Simulation summary

Q: What does HSE06@PBE give for ferroelectric LiTaO$_{3}$?
A: The computed band gap is 5.64 eV.
In experiments on LiTaO3 (R3c), the band gap is 4.8 eV.

Task: estimate the PET-OMat-S (machine-learned potential) result for W3Mo5N8 (P3m1).
Answer: lowest q = 0 optical phonon frequency ν$_{opt}$ (minus sign if imaginary) 55.06 cm⁻¹

Q: What does r2SCAN give for silver sulfide (Ag$_{2}$S) (No. 224)?
A: The hole conductivity effective mass (directional harmonic mean) is 0.632 m_0.
Experiment gives Ag2S (β) a hole mass of 0.23 m_e.

Q: What does LAK give for Pb$_{2}$CO$_{3}$Br$_{2}$ (No. 127) (at a pressure of 5 GPa)?
A: The computed band gap is 3.53 eV.

Task: estimate the PET-MAD-S 1.6 (machine-learned potential) result for delafossite CuInO$_{2}$ (No. 166) ((10$\bar{1}$0)-plane biaxial strain: +0.8%).
Answer: V/N 13.8 Å3/atom
Experimentally, unstrained CuInO2 (R-3m) has a volume of 13.60 Å³/atom (diffraction).

Task: estimate the PBEsol result for magnesium gallium aluminum selenide (MgGaAlSe$_{4}$) (No. 82).
Answer: V/N 25.0 Å3/atom

Task: estimate the LDA result for manganese selenide (MnSe) (No. 216) (antiferromagnetic order between adjacent (001) planes).
Answer: theoretical density 5.172 g cm⁻³ and ⟨d$_{NN}$⟩ 2.409 angstrom
When MnSe (cubic, Fm-3m) is measured, the density is 5.45 g/cm³ (298 K).

Q: What does SevenNet-l3i5 (machine-learned potential) give for titanium tungsten zirconium silicide (TiW$_{2}$ZrSi$_{4}$) (No. 25) (remark: without LO-TO splitting)?
A: The top zone-centre optical mode is 387 cm⁻¹.

Task: estimate the HSE06@PBE result for Zn3SSeTe (Cm) (-0.8% uniaxial strain along [010]).
Answer: computed minimum vertical band gap 1.831 eV

Task: estimate the AM05 result for Pb2SnSe4 (Ama2).
Answer: V/N 29.0 Å3/atom

Q: What does SCAN give for titanium tin sulfide (TiSnS$_{4}$) (No. 12) (remark: doubtful: it includes the strain energy of another functional's geometry)?
A: The formation energy from the elements is -0.91 eV per atom.

Q: What does PET-OMAD-S (machine-learned potential) give for Re2SSeTe2 (P3m1) (remark: doubtful: it includes the strain energy of another functional's geometry)?
A: The formation energy from the elements is 0.04 eV per atom.

Q: What does PET-OMAD-S (machine-learned potential) give for InGaAlN3 (Cc)?
A: The formation energy from the elements is -0.70 eV per atom.

Task: estimate the vdW-DF-C09 result for Pd$_{2}$Ag intermetallic (No. 63) (at a pressure of 8 GPa).
Answer: V/N 14.6 Å3/atom

Q: What does r2SCAN give for lanthanum yttrium oxide (LaYO$_{3}$) (No. 164) ((10$\bar{1}$0)-plane biaxial strain: -0.5%) (remark: without LO-TO splitting)?
A: The top zone-centre optical mode is 554 cm⁻¹.

Task: estimate the PBEsol result for LiBiO3 (R-3c).
Answer: lattice parameter a 5.404 angstrom, unit-cell parameter c 14.23 angstrom, theoretical density 7.308 g cm⁻³, ⟨d$_{NN}$⟩ 1.952 angstrom, shortest Li–neighbor distance in the first coordination shell 1.912 angstrom and longest Li bond length in the first coordination shell 1.912 angstrom

Q: What does PBEsol give for Sr2N (R-3m) (+0.5% uniaxial strain along [0001])?
A: The electronic density of states near the Fermi level (within about 0.2 eV) is 0.325 states/eV per atom, the Fermi velocity averaged over the Fermi surface is 4.621 10⁵ m/s, the elastic strain energy is 0.079 meV atom⁻¹ and the uniaxial normal stress (compression negative) is 0.218 GPa.

Task: estimate the PBE result for potassium lanthanum chromium oxide (KLaCrO$_{4}$) (No. 107).
Answer: lattice parameter a 3.841 angstrom, unit-cell parameter c 12.60 angstrom, theoretical density 5.253 g cm⁻³ and ⟨d$_{NN}$⟩ 2.096 angstrom

Q: What does LDA give for 2H-SnS$_{2}$ ((0001)-plane biaxial strain: +0.5%)?
A: The lowest q = 0 optical phonon frequency ν$_{opt}$ (minus sign if imaginary) is 202.5 cm⁻¹.

Q: What does MACE-MPA-0 (machine-learned potential) give for lead cadmium selenide (Pb$_{3}$Cd$_{2}$Se$_{5}$) (No. 12) ((001)-plane biaxial strain: -2%)?
A: The elastic strain energy is 6.030 meV atom⁻¹ and the mean in-plane stress σ$_{∥}$ (positive = tensile) is -1.786 GPa.

Task: estimate the LDA result for WTaCSi (No. 160).
Answer: electronic density of states near the Fermi level (within about 0.2 eV) 0.731 states/eV per atom and Fermi velocity averaged over the Fermi surface 4.172 10⁵ m/s

Q: What does PBE give for ZrSiO$_{4}$ (No. 113)?
A: The formation energy from the elements is -2.82 eV per atom.
In experiments on ZrSiO4 (phase not stated), the formation enthalpy is -2033.4 kJ/mol (298 K).

Task: estimate the LDA result for Cd$_{3}$ZnSeTe$_{3}$ (No. 160).
Answer: hole conductivity effective mass (directional harmonic mean) 0.148 m_0

Q: What does PBE give for cesium silver chromium chloride (Cs$_{2}$AgCrCl$_{6}$) (No. 164) (uniaxial [11$\bar{2}$0] strain of -2%)?
A: The maximum local spin moment is 2.864 μB, the elastic strain energy is 0.879 meV atom⁻¹ and the uniaxial normal stress (compression negative) is -0.388 GPa.

Task: estimate the SevenNet-l3i5 (machine-learned potential) result for Cd2HgF6 (P-3m1).
Answer: bulk modulus K 92 GPa

Q: What does PW91 give for a free-standing 2D crystal of HfSSe (remark: without LO-TO splitting)?
A: The top zone-centre optical mode is 301 cm⁻¹.

Task: estimate the WC result for RuIrGeSi (P21).
Answer: electronic density of states near the Fermi level (within about 0.2 eV) 0.714 states/eV per atom

Q: What does PBEsol give for nickel sulfide (Ni$_{5}$S$_{8}$) (No. 12) ((001)-plane biaxial strain: +2%)?
A: The electronic density of states near the Fermi level (within about 0.4 eV) is 0.583 states/eV per atom.

Q: What does LDA give for silver lithium fluoride (Ag$_{2}$Li$_{3}$F$_{5}$) (No. 139) (at a pressure of 6 GPa)?
A: The V/N is 9.3 Å3/atom.

Q: What does rigid-ion Morse (force field) give for MgGeO$_{3}$ (No. 155)?
A: The V/N is 9.8 Å3/atom.
Measurements on MgGeO3 (C2/c) find a volume of 10.88 Å³/atom (293 K, diffraction).

Task: estimate the LDA result for hafnium zirconium nitride (Hf$_{3}$Zr$_{2}$N$_{5}$) (No. 166) (uniaxial [010] strain of -1.5%).
Answer: V/N 11.3 Å3/atom

Q: What does PBEsol give for Heusler Ni$_{2}$MnSn?
A: The magnetization M is 1.00 Bohr magnetons per atom.
As measured, Ni2MnSn (Fm-3m) has a saturation moment per atom of 1.012 μB (saturation magnetisation).